GaVS2Se2 in P-4m2 / PBE+D3(BJ) / volume per atom 23.6 Å3/atom
ScNO4 in I41/amd / PBEsol / elastic stiffness constant C13 104.6 GPa / elastic stiffness constant C33 489.1 GPa / elastic stiffness constant C44 72.21 GPa / Poisson's ratio (Voigt–Reuss–Hill average) 0.295 / polycrystalline longitudinal sound velocity 7.768 km/s / transverse acoustic velocity vT in polycrystalline form 4.188 km/s
NaSbSeTe, sheet, +2.4% uniaxial strain along a shortest lattice vector, other dimensions held / RPBE / electron effective mass 0.24 m0
GaS in P6_3mc, +3.38% shear strain between [1-100] and [11-20] / SevenNet-0+D3(BJ) (machine-learned potential) / E_strained − E_unstrained 1.793 meV atom⁻¹ / shear stress 0.793 GPa
2H-SiGe / SevenNet-0 (machine-learned potential) / volume per atom 22.1 Å3/atom
Al2PAs in P3m1, +2.4% shear strain between [0001] and [1-100] / GFN1-xTB (tight binding) / E_strained − E_unstrained 1.011 meV atom⁻¹ / shear stress 0.628 GPa
CaF2-type NiSi2, +2.4% biaxial strain in the (001) plane / GFN1-xTB (tight binding) / volume per atom 15.1 Å3/atom; vs experiment: unstrained NiSi2 (Fm-3m): volume = 13.17 Å³/atom (diffraction)
InGaS2 in R3m / PET-OMat-S+D3(BJ) (machine-learned potential) / shear modulus (VRH average) 19.04 GPa / E_Hill 47.82 GPa / elastic stiffness constant C11 89.93 GPa / elastic stiffness constant C12 25.33 GPa / elastic stiffness constant C13 12.39 GPa / elastic stiffness constant C33 40.48 GPa
Co2TeS2O8 in C2/c / r2SCAN / largest atomic spin magnetic moment 2.690 μB
Ba2STe in R-3m, +0.75% biaxial strain in the (0001) plane / PBEsol+D3 / E_strained − E_unstrained 0.640 meV atom⁻¹ / average in-plane stress (tensile positive) 0.416 GPa
wurtzite GeC in P6_3mc, started as wurtzite / r2SCAN / energy relative to the P63mc phase 4.00 meV atom⁻¹
GeBi3SbTe7 in P3m1 / r2SCAN+rVV10 / harmonic average of the effective mass of holes over crystal directions 0.149 m0
Sb2S3, two-dimensional structure, on the lattice of Sb2Se3 / HSE06@PBE / ionization potential (IP) 5.94 eV
RuMoN2 in R-3m / rev-vdW-DF2 / theoretical energy band gap 0.00 eV
Cs2PbCdBr6 in Pmm2, -1.2% uniaxial strain along [010] / LDA / lattice parameter a 5.626 Å / lattice constant b 10.88 Å / unit cell dimension c 5.690 Å / crystal density 5.077 g/cm^3 / mean NN distance 2.931 Å / smallest first-neighbour distance of lead 2.824 Å
NbTiCSi in P4/mmm, at 1.5 GPa / PBE / lattice parameter a 3.337 Å / unit cell dimension c 4.878 Å / crystal density 5.527 g/cm^3 / mean NN distance 2.360 Å / smallest first-neighbour distance of silicon 2.360 Å / longest Si–neighbour distance in the first coordination sphere 2.439 Å
SrCo2ZrO6 in P4/mmm / PBE (remark: doubtful) / electronic density of states near the Fermi level (within about 0.2 eV) 0.438 states/eV per atom
AlSb, -3% uniaxial strain along [111], other dimensions held / LDA / E_strained − E_unstrained 8.860 meV atom⁻¹ / uniaxial normal stress (compression negative) -3.388 GPa
Ca4SeTe3 in P-4m2 / PBE / theoretical energy band gap 2.40 eV
Pb2GeSi5 in Cm, -3% uniaxial strain along [010] / revPBE / electronic density of states near the Fermi level (within about 0.2 eV) 0.101 states/eV per atom
AuCdSn2 in P-6m2, P-6m2 order with 75% unlike pairs / PBE / formation energy from the elements -0.07 eV atom⁻¹
Cs2Tl2BrCl5 in I4mm, -3.6% uniaxial strain along [100], other dimensions held / HSE06@PBE / theoretical energy band gap 1.07 eV
GaIn3O6 in R3 / PBEsol / static relative permittivity 13.8
CuCNSe in R3m / PBEsol / electron effective mass 0.48 m0
alpha-KHF2 / GW (G0W0 from PBE) / theoretical smallest valence-to-conduction band gap at the same k-point 10.98 eV
PdCoO2 delafossite, at 12 GPa / PBE / lattice parameter a 2.798 Å / unit cell dimension c 17.67 Å / crystal density 8.207 g/cm^3 / mean NN distance 1.906 Å / smallest first-neighbour distance of oxygen 1.882 Å / longest O–neighbour distance in the first coordination sphere 1.979 Å; vs experiment: PdCoO2 (delafossite, R-3m) at ambient pressure: a = 2.83, c = 17.743 Å
LaNi2Ge2 in I4/mmm / r2SCAN / electronic density of states near the Fermi level (within about 0.2 eV) 0.737 states/eV per atom
CaCd2P2 in P-3m1, -2% biaxial strain in the (0001) plane / GLLB-SC / harmonic average of the effective mass of holes over crystal directions 0.248 m0
IrV3O6 in R3m / PBE / volume per atom 21.0 Å3/atom
Zr7N4O8 in P-1 / PBE0@PBE / theoretical smallest valence-to-conduction band gap at the same k-point 5.152 eV
Mg6S5Se in P3m1 / PBE / theoretical smallest valence-to-conduction band gap at the same k-point 2.720 eV
AgBS2 in I-42d / PBE / volume per atom 16.3 Å3/atom